Simulation summary

DFT-PBE run on DyMg8 (space group P-3m1) finished: cell volume per atom = 24.0 Å^3/atom
r²SCAN+U run on TiO2 (space group P-31m), no spin finished: cell volume per atom = 10.2 Å^3/atom [expt.: TiO2 (P42/mnm): volume = 10.41 Å³/atom (diffraction)]
DFT (r2SCAN) run on Y3Ag4Ge4 (space group Immm) finished: cell volume per atom = 20.1 Å^3/atom
DFT-PBE run on CuBe3 (space group P-4m2) finished: cell volume per atom = 8.8 Å^3/atom
r²SCAN+rVV10 run on VNi2Se4 (space group C2/m) finished: cell volume per atom = 17.7 Å^3/atom
r²SCAN+rVV10 run on K5As2O4(N3)3 (space group P1) finished: cell volume per atom = 17.3 Å^3/atom
DFT (r2SCAN) run on Ba2H5P3O10 (space group P1) finished: cell volume per atom = 13.8 Å^3/atom
DFT (r2SCAN) run on K4Rb2O3 (space group Cmcm) finished: cell volume per atom = 22.9 Å^3/atom
HSEsol run on Lu2O2IBr (space group Pmma) finished: cell volume per atom = 22.0 Å^3/atom
DFT (r2SCAN) run on PtSr (space group Pm-3m) finished: cell volume per atom = 24.5 Å^3/atom
DFT (r2SCAN) run on NbBF8 (space group P-421m) finished: cell volume per atom = 14.9 Å^3/atom
r²SCAN+rVV10 run on CoCs4Te2I2 (space group Immm) finished: cell volume per atom = 44.7 Å^3/atom
DFT (r2SCAN) run on NaNiO (space group I4/mmm) finished: cell volume per atom = 14.4 Å^3/atom
DFT (r2SCAN) run on RuNa2P (space group P4/nmm) finished: cell volume per atom = 22.2 Å^3/atom
DFT-PBEsol run on Al2FeZr6 (space group P-62m) finished: cell volume per atom = 19.5 Å^3/atom [expt.: volume = 20.29 Å³/atom (diffraction)]
DFT-PBE run on sodium chromite (NaCrO2) (space group P63mc) finished: cell volume per atom = 10.5 Å^3/atom
DFT (r2SCAN) run on trivanadium heptoxide (V3O7) (space group P63/m) finished: cell volume per atom = 15.4 Å^3/atom
DFT-PBE run on Ti2Mg3B10 (space group Cmmm) finished: cell volume per atom = 9.1 Å^3/atom
DFT (r2SCAN) run on SrMg2 (space group Fd-3m) finished: cell volume per atom = 31.5 Å^3/atom [expt.: SrMg2 (P63/mmc): volume = 31.40 Å³/atom (diffraction)]
r²SCAN+rVV10 run on TaCuNa2Te4 (space group I222) finished: cell volume per atom = 30.3 Å^3/atom
DFT-PBE run on Li5MnN4 (space group Pmmn) finished: cell volume per atom = 10.0 Å^3/atom
DFT (r2SCAN) run on α-SnS (space group Pnma) finished: cell volume per atom = 25.6 Å^3/atom [expt.: volume = 24.19 Å³/atom (diffraction)]
DFT-PBE run on LaCu2 (space group P6/mmm) finished: cell volume per atom = 20.9 Å^3/atom [expt.: volume = 20.81 Å³/atom (diffraction)]
r²SCAN+D4 run on SbBr2F (space group Ama2) finished: cell volume per atom = 28.9 Å^3/atom
DFT (r2SCAN) run on Tb3Ca2GeSi2 (space group Cmcm) finished: cell volume per atom = 25.7 Å^3/atom
DFT (r2SCAN) run on ZnNi9Ca2H (space group Cmm2) finished: cell volume per atom = 12.8 Å^3/atom
r²SCAN+rVV10 run on h-BC3 (space group P6/mmm) finished: cell volume per atom = 10.6 Å^3/atom
DFT (r2SCAN) run on Fe4Co3Ni (space group R-3m) finished: cell volume per atom = 11.3 Å^3/atom
DFT (r2SCAN) run on Pd2Ac (space group I41/amd) finished: cell volume per atom = 24.5 Å^3/atom
DFT (r2SCAN) run on Co2Y3Ge3 (space group Cmcm) finished: cell volume per atom = 19.1 Å^3/atom
DFT (r2SCAN) run on GaLi4SbO6 (space group C2) finished: cell volume per atom = 9.2 Å^3/atom
DFT (r2SCAN) run on Ba3Mn2Fe2O8 (space group P1) finished: cell volume per atom = 16.6 Å^3/atom